First-principles data

Formula	Space group	System	experiment	Method	Remark	Result
Si$_4$CGe$_3$	Amm2	+1.6% [010] uniaxial strain	-	DFT (PBEsol)	-	unit-cell edge length a 3.704 angstrom; b-axis lattice constant 7.592 angstrom; c-axis lattice parameter 10.46 angstrom; crystallographic density D$_x$ 3.864 g/cc; average distance from each atom to its closest neighbor 2.172 angstrom; min. Si–1NN distance 1.998 angstrom
Cd2ZnTe3	Cm	+0.5% uniaxial strain along [001]	-	BLYP+D3	-	V/N 34 A^3/atom
SrVBi$_2$	I4/mmm	(001) in-plane biaxial strain of -1.5%	-	DFT (PBEsol)	-	N(E) within ~0.2 eV of E$_F$ 0.658 states/eV per atom; spin polarization ratio near the Fermi energy 32.20 %; max. atomic spin moment m$_s$ 2.428 μB; strain energy per atom 3.126 meV per atom; direction-averaged in-plane stress σ$_{ip}$ (positive for tension) -1.090 GPa
HfW3S4O4	Cmmm	-	-	optB88-vdW	-	N(E) within ~0.4 eV of E$_F$ 0.402 states/eV per atom
ordered W$_{0.75}$Mo$_{0.25}$O$_3$	P4/mmm	(110) in-plane biaxial strain of -1.2%	-	DFT (r2SCAN)	-	theoretical E$_g$^dir 0.534 eV
ZnCl$_2$ (zinc chloride)	-	nanosheet, both in-plane lattice constants changed by +1%	-	DFT (PBE)	without LO-TO splitting	ω$_{max}$(Γ) 262 cm⁻¹
Al$_5$InN$_6$	P31m	(0001) in-plane biaxial strain of +1.5%	-	DFT (PBE)	-	V/N 12 A^3/atom
CoPd3	Pm-3m	at 4 GPa	-	DFT (PBEsol)	-	V/N 13 A^3/atom
TaRuCN	R3m	-	-	SevenNet-l3i5 (machine-learned potential)	-	wavenumber of the lowest-lying optical phonon at the Brillouin zone centre (negative if imaginary) 81.06 cm⁻¹
ordered MgS$_{0.5}$Se$_{0.5}$	P3m1	-1% [0001] uniaxial strain	-	DFT (PBEsol)	-	V/N 24 A^3/atom
ErGd$_4$Re$_2$C$_7$	Cmmm	-	-	PBE+U	-	V/N 15 A^3/atom
C54 titanium disilicide	Fddd	P = 3 GPa	TiSi2 (Fddd) at ambient pressure: volume = 14.14 Å³/atom (diffraction)	DFT (PBEsol)	-	V/N 14 A^3/atom
D022 tantalum trialuminide	-	-1% [001] uniaxial strain	unstrained TaAl3 (I4/mmm): volume = 15.75 Å³/atom (293 K, diffraction)	vdW-DF-C09	-	V/N 16 A^3/atom
CoFe	P2$_1$/m	-	CoFe (Pm-3m): saturation moment per atom = 2.42 μB (ordered alloy)	DFT (PBEsol)	-	magnetic moment per atom 2.1 μB/atom
CaPdBr$_6$	R-3	-	-	DFT (PBE)	-	Θ$_D$ (elastic) 153.9 K
Cu$_6$ZnGe	P-6m2	-	-	DFT (PBEsol)	-	N(E) within ~0.2 eV of E$_F$ 0.303 states/eV per atom
MnFeCo6	P4/mmm	-	-	DFT (PBEsol)	-	unit-cell edge length a 3.462 angstrom; c-axis lattice parameter 6.925 angstrom; crystallographic density D$_x$ 9.289 g/cc; average distance from each atom to its closest neighbor 2.431 angstrom; min. Fe–1NN distance 2.448 angstrom; longest Fe–X distance (X = first-shell neighbor) 2.472 angstrom
InGaAsSb	Pmm2	(001) in-plane biaxial strain of +1.5%	-	PET-OMAD-S (machine-learned potential)	-	wavenumber of the lowest-lying optical phonon at the Brillouin zone centre (negative if imaginary) 49.96 cm⁻¹
BaCaHf$_2$O$_6$	P4/mmm	-	-	DFT (r2SCAN)	doubtful	hole conductivity effective mass (directional harmonic mean) 1.277 mₑ
Hf$_2$Zr$_2$Ti$_3$N$_7$	R3m	-	-	r2SCAN+rVV10	-	N(E) within ~0.4 eV of E$_F$ 0.335 states/eV per atom
VAl$_3$O$_6$	Pc	-	-	PBE+U	-	max. atomic spin moment m$_s$ 1.900 μB
YSc$_2$In$_3$N$_6$	C2/m	uniaxial [010] strain of +1.6%, laterally clamped	-	PET-OMAD-S (machine-learned potential)	-	strain energy per atom 3.017 meV per atom; uniaxial stress (tension positive) 4.609 GPa
HfVCN	R3m	-	-	r2SCAN+rVV10	doubtful: it includes the strain energy of another functional's geometry	E$_f$ -1.2 eV per atom
InF$_3$ (indium fluoride)	Pm-3m	(110) in-plane biaxial strain of -2%	unstrained InF3 (R-3c): band gap = 8.2 eV	HSE06@PBE	-	theoretical band gap E$_g$ 5.9 eV
Cd$_2$HgS$_2$Se	Imm2	-	-	Stillinger-Weber (force field)	without LO-TO splitting	ω$_{max}$(Γ) 368 cm⁻¹
ordered Ga$_{0.5}$Al$_{0.5}$P	P-4m2	-	-	SevenNet-l3i5 (machine-learned potential)	-	V/N 21 A^3/atom
Sn$_3$SeTe$_2$	P-3m1	-	-	DFT (r2SCAN)	-	unit-cell edge length a 4.427 angstrom; c-axis lattice parameter 10.80 angstrom; crystallographic density D$_x$ 6.254 g/cc; average distance from each atom to its closest neighbor 3.105 angstrom
Bi$_5$SbSe$_2$Te$_7$	P3m1	-	-	rVV10	-	E$_f$ -0.2 eV per atom
InGaAlN$_3$	Cm	[001]–[010] shear strain: +3.38%	-	DFT (PBE)	-	hole conductivity effective mass (directional harmonic mean) 0.358 mₑ; strain energy per atom 4.134 meV per atom; shear component of the stress tensor 3.075 GPa
Sc$_3$C$_2$F	P-3m1	P-3m1 ordering, 17% unlike pairs	-	WC	doubtful: it includes the strain energy of another functional's geometry	E − E(P-3m1 order, 33% unlike pairs) 308.6 meV per atom
ordered Ga$_{0.2}$Al$_{0.8}$P	Imm2	-0.5% [010] uniaxial strain	-	LAK	-	hole conductivity effective mass (directional harmonic mean) 0.364 mₑ
Pb$_3$ZrSn$_2$O$_9$	Cmmm	-	-	r2SCAN+rVV10	-	electron effective mass m* 0.32 mₑ